Simulation summary

Within DFT (PBE), VMoS₅ [I4mm] (at 8 GPa) is found to have a calculated band gap of 0.00 eV. PbSnSeTe [P4/mmm] (at 4 GPa) was studied in TPSS, where its calculated band gap equals 0.00 eV. In the lab, AlSb (F-43m) shows a band gap of 1.6 eV (300 K). Within GW (G0W0@PBE), AlSb is found to have a calculated band gap of 1.66 eV. Within GLLB-SC, Ga₃AsP₂O₁₂ [C2] is found to have a calculated band gap of 6.85 eV. Within DFT (PBEsol), Fe₇Co₄Ni₃ [Pm] (+1.5% shear strain between [001] and [010]) is found to have a calculated band gap of 0.00 eV. Cs2TlInF6 [Fm-3m] was studied in DFT-LDA, where its calculated band gap equals 3.66 eV. In the lab, unstrained BAs (zincblende, F-43m) shows a band gap of 1.82 eV. Within GW (G0W0@PBE), cubic BAs (-0.5% biaxial strain in the (001) plane) is found to have a calculated band gap of 1.73 eV. Experiment gives unstrained AuZn (CsCl type, Pm-3m) a band gap of 0 eV (a metal, no gap). β′-AuZn (+3% shear strain between [001] and [110]) was studied in PBE+D4, where its calculated band gap equals 0.00 eV. Within r2SCAN meta-GGA, ordered Ta₀.₆₂₅Nb₀.₃₇₅C [R-3m] is found to have a calculated band gap of 0.00 eV. HfSSe [C2/m] (+1.2% shear strain between [010] and [100]) was studied in GW (G0W0@PBE), where its calculated band gap equals 1.07 eV. Li₄NBr [P-43m] was studied in DFT (PBEsol), where its calculated band gap equals 0.69 eV. ScInO3 [R32] was studied in TPSS, where its calculated band gap equals 3.03 eV. Within HSE06 hybrid DFT, InTaAs₂Cl₂ [Pm] (+0.8% biaxial strain in the (001) plane) is found to have a calculated band gap of 0.00 eV. Within HSE06 hybrid DFT, ScTaO₄ [P-4m2] (at 4.5 GPa) is found to have a calculated band gap of 4.08 eV. Within WC, Tl4Cl3Br [Pmmm] is found to have a calculated band gap of 1.39 eV. In experiments on GeO2 (P42/mnm), the band gap is 4.68 eV (rutile, 10 K, optical absorption). rutile GeO₂ [P4₂/mnm] was studied in PBE0@PBE, where its calculated band gap equals 4.18 eV. Experimentally, CuAl0.5Ga0.5O2 (alloy, R-3m) has a band gap of 2.84 eV (optical absorption). Cu₂GaAlO₄ [Pc] was studied in DFT (PBEsol), where its calculated band gap equals 0.34 eV. Measurements on unstrained Mn0.5Cd0.5S (alloy) find an optical gap of 2.24 eV (powder, direct-gap plot, (αhν)^2, diffuse reflectance Tauc plot). Within mBJ, CdMnS₂ [Cm] (on the lattice of CdZnS2) (remark: doubtful) is found to have a calculated band gap of 1.39 eV. Ag₂CoO₂ [R-3m] was studied in RPBE, where its calculated band gap equals 0.00 eV. In experiments on unstrained BaZrO3 (cubic perovskite, Pm-3m), the band gap is 4.8 eV (powder, UV-visible spectroscopy). cubic BaZrO₃ [Pm-3m] (+2.4% biaxial strain in the (110) plane) was studied in HSE06@PBE, where its calculated band gap equals 4.70 eV. Within AM05, Sn9Si7 [Cm] is found to have a calculated band gap of 0.00 eV. Within DFT (PBEsol), In₂Al₂S₃Se [Pm] (-1.5% biaxial strain in the (010) plane) is found to have a calculated band gap of 1.30 eV. Measurements on K3Sb (Fm-3m) find a band gap of 1.4 eV (cubic, p-type). cubic K3Sb [Fm-3m] was studied in HSEsol, where its calculated band gap equals 1.46 eV. ordered Hf₀.₂₅Ti₀.₇₅O₂ [Cm] (+6.75% shear strain between [100] and [010]) was studied in GFN1-xTB (tight binding), where its calculated band gap equals 1.99 eV.